Compound & Symmetry & Case & measured & Method & Volume [Å³ per atom] \\
\hline
C4H10Cl2N6O4Zn & P21/c & - & volume = 10.23 Å³/atom (diffraction) & GGA-PBEsol & 11 \\
In$_{3}$Sc$_{2}$N$_{5}$ & C2/m & - & - & GGA-PBEsol & 12 \\
Sr$_{4}$AuCu$_{3}$ & Pmm2 & - & - & r²SCAN & 29 \\
InAl$_{4}$As$_{4}$Sb & I$\bar{4}$m2 & +2.4% biaxial strain in the (001) plane & - & HSE06 & 26 \\
EuAg$_{4}$Sn & F$\bar{4}$3m & - & - & GGA-PBEsol & 20 \\
Mn$_{5}$Ni$_{6}$Si & Immm & - & - & r²SCAN & 12 \\
BaSr5Au4Zn4As8 & C2/m & at 1.5 GPa & - & GGA-PBEsol & 23 \\
PbGe3O8 & C2/m & - & - & r²SCAN & 10 \\
FeNiPt$_{6}$ & I4/mmm & - & - & r²SCAN & 14 \\
C$_{18}$H$_{10}$Cl$_{2}$O$_{2}$Se$_{2}$ & P$\bar{1}$ & at 1 GPa & - & rVV10 & 11 \\
Os4O5 & Cmcm & - & - & r²SCAN+rVV10 & 12 \\
Y2S2Te & I4/mmm & - & - & MACE-MPA-0 (machine-learned potential) & 28 \\
SiSb4Te7 & P-3m1 & +1.2% biaxial strain in the (0001) plane & - & rev-vdW-DF2 & 32 \\
Hf$_{3}$TiSe$_{7}$Te & P3m1 & - & - & rev-vdW-DF2 & 25 \\
CoPt2Zn & P4mm & - & - & r²SCAN & 14 \\
NaAgBaCrV$_{2}$O$_{8}$ & P3m1 & - & - & r²SCAN & 13 \\
Sr$_{3}$Zn$_{4}$Si$_{2}$ & C2/m & at 3 GPa & - & PET-OMat-S (machine-learned potential) & 23 \\
ZnHgSSe & P3m1 & -3% biaxial strain in the (10-10) plane & - & Stillinger-Weber (force field) & 23 \\
Ga$_{4}$Al$_{3}$In$_{3}$P$_{4}$Sb$_{6}$ & Cm & at 3 GPa & - & PET-OMat-S (machine-learned potential) & 26 \\
LaY$_{2}$B$_{6}$ & R$\bar{3}$m & +3% biaxial strain in the (0001) plane & - & PET-OMat-S (machine-learned potential) & 13 \\
In2Si2O7 & C2/m & - & volume = 11.89 Å³/atom (300 K, diffraction) & SevenNet-0 (machine-learned potential) & 12 \\
Sc6AlN7 & I4/mmm & at 1.5 GPa & - & r²SCAN & 11 \\
Ca$_{2}$Mg$_{2}$SiGe & Cm & - & - & r²SCAN & 23 \\
Ba$_{2}$Nb$_{5}$O$_{9}$ & P4/mmm & +1.5% biaxial strain in the (100) plane & unstrained Ba2Nb5O9 (P4/mmm): volume = 13.29 Å³/atom (diffraction) & GGA-PBEsol & 13 \\